Calculated properties

Compound  Symmetry  Case  observed  Functional  Remark  Result
trigonal V2ScK3O8  P-3m1, trigonal  -  -  PBEsol  -  lowest zone-center optical phonon frequency (negative if imaginary) 41.22 1/cm
orthorhombic KTaO3 (potassium metatantalate)  Cmmm, orthorhombic  -  KTaO3 (Pm-3m): smallest direct gap = 4.35 eV (single crystal, spectroscopic ellipsometry)  B3LYP  -  calculated Eg^dir 4.712 eV
ZrZnGa  F-43m  -  -  r²SCAN  -  volume 18.7 Å³ per atom
rhombohedral Al2O3 (aluminum(III) oxide)  R3m, rhombohedral  -  Al2O3 (corundum, R-3c): thermal conductivity = 0.3 W/(cm K) (in the basal plane, 298 K); Al2O3 (α (sapphire), R-3c): thermal conductivity = 35 W/(m K) (single crystal, along c); Al2O3 (α, R-3c): thermal conductivity = 30 W/(m K) (298 K)  PET-MAD-S 1.6 (machine-learned potential)  -  average lattice thermal conductivity at room temperature 15.90 W/mK; κph(300 K) perpendicular to the c axis 14.96 W/mK; phonon thermal conductivity along the c-axis at room temperature 17.78 W/mK; average lattice thermal conductivity of the isotopically pure crystal at room temperature 15.91 W/mK
rhombohedral ZnNa3F6  R3, rhombohedral  -  -  HSE06  -  calculated energy band gap 0.00 eV
trigonal Cr2S3Se  P3m1, trigonal  at a pressure of 2 GPa  -  LDA+U  -  volume 15.4 Å³ per atom
tetragonal Zn3Be2S4Se  I-4m2, tetragonal  +2.4% shear deformation between [100] and [001]  -  evGW0@r²SCAN  -  calculated Eg^dir 4.305 eV
hexagonal LiNa2P  P63/mmc, hexagonal  -  -  PBEsol  -  Debye temperature from elastic constants 437.4 K
monoclinic InGaK2O4  P2/m, monoclinic  -  -  HSE06  -  a 5.505 Å; b-axis length 3.190 Å; lattice parameter c 6.330 Å; theoretical density 5.096 g cm⁻³; ⟨dNN⟩ 2.229 Å; lattice parameter β (conventional cell) 106.7 deg
Cs2Ga2BrCl5  P1  +2% biaxial strain in the (001) plane, other dimensions held  -  HSE06  -  calculated Eg^dir 4.769 eV
ScZr2MgN  P4/mmm  -  -  PBEsol  -  DOS within ~0.2 eV of EF 0.479 states/eV per atom; shear modulus (VRH average) 81.63 GPa; VRH-averaged elastic modulus E 200.3 GPa; C11 256.2 GPa; C12 73.85 GPa; C13 61.21 GPa
tetragonal BeBa2N2  I4/mmm, tetragonal  uniaxial ε_[100] = +1.5%, ε⊥ = 0  -  r²SCAN  without LO-TO splitting  highest phonon wavenumber at q = 0 (without LO–TO splitting) 1182 1/cm
hexagonal CoRu2  P63/mmc, hexagonal  same cell size and shape as Fe2Co  -  PBEsol  -  net spin moment 0.25 μB per atom
orthorhombic GaFe3  Immm, orthorhombic  uniaxially strained by +1% along [010]  -  r²SCAN  -  lowest zone-center optical phonon frequency (negative if imaginary) 130.9 1/cm
tetragonal Au2CaBa  P4/mmm, tetragonal  -  -  MS-B86bl  doubtful  average band velocity magnitude at EF 4.948 10⁵ m/s
tetragonal AlZn2MgCa  I-4m2, tetragonal  under biaxial strain of +1.5% in the (001) plane  -  PBEsol  -  lowest zone-center optical phonon frequency (negative if imaginary) 98.72 1/cm
orthorhombic TiLuGe4  Amm2, orthorhombic  -  -  rev-vdW-DF2  doubtful: it includes the strain energy of another functional's geometry  heat of formation -0.52 eV per atom
tetragonal AuRh5  P4/mmm, tetragonal  -  -  PBEsol  -  volume 14.1 Å³ per atom
orthorhombic Al2GaScN4  Cmmm, orthorhombic  -  -  r²SCAN+rVV10  -  calculated energy band gap 2.61 eV
Ca2PF  Pmmn  +1% biaxial strain in the (001) plane  -  HSE06  -  a 3.927 Å; b-axis length 4.321 Å; lattice parameter c 10.19 Å; theoretical density 2.500 g cm⁻³; ⟨dNN⟩ 2.618 Å; shortest F–X distance (X in the first shell) 2.325 Å
tetragonal AlGa2NP2  I-4m2, tetragonal  uniaxial ε_[001] = +3%, ε⊥ = 0  -  MS-PBEl  -  strain energy per atom 6.717 meV atom⁻¹; uniaxial stress σ (positive in tension) 4.238 GPa
tetragonal NiZnMg2  P4/mmm, tetragonal  -  -  PBEsol  -  volume 15.2 Å³ per atom
cubic InLuRbFrI6  F-43m, cubic  -  -  PET-MAD-S 1.6 (machine-learned potential)  doubtful: the cell and its end members may not have kept one structure  ΔE_mix vs. Fm-3m Fr2LuInI6 and Fm-3m Rb2LuInI6 1.006 meV atom⁻¹
trigonal Pd2LaSrP2  P-3m1, trigonal  -  -  HSE06  -  volume 21.5 Å³ per atom
Mo2RuNi  I4/mmm  -  -  r²SCAN  -  theoretical density 10.63 g cm⁻³; ⟨dNN⟩ 2.687 Å; a 3.803 Å; lattice parameter c 7.596 Å; minimum nearest-neighbour distance for Ru 2.687 Å
cubic HgBe3S4  P-43m, cubic  -  -  PBEsol  -  volume 16.7 Å³ per atom
orthorhombic CaB2O4 (calcium metaborate)  Cccm, orthorhombic  -  -  B3LYP  -  calculated Eg^dir 7.499 eV
Li2SnGeTe4  Fmm2  -  -  PET-OMat-S (machine-learned potential)  -  lowest zone-center optical phonon frequency (negative if imaginary) 53.61 1/cm
Ba3OTe2  P-3m1  -  -  PBEsol  without LO-TO splitting  highest phonon wavenumber at q = 0 (without LO–TO splitting) 235 1/cm
monoclinic AgCu2Ba3O6  C2/m, monoclinic  -  -  HSE06  -  DOS within ~0.4 eV of EF 0.140 states/eV per atom; ΔE_mix vs. P4/mmm BaCuO2 and P4/mmm BaAgO2 -19.73 meV atom⁻¹
orthorhombic Au4Sr4As3P  Imm2, orthorhombic  under biaxial strain of -0.5% in the (001) plane  -  HSE06  -  calculated energy band gap 0.70 eV
PtAl  P4/nmm  -  -  OFR2  -  DOS within ~0.4 eV of EF 0.276 states/eV per atom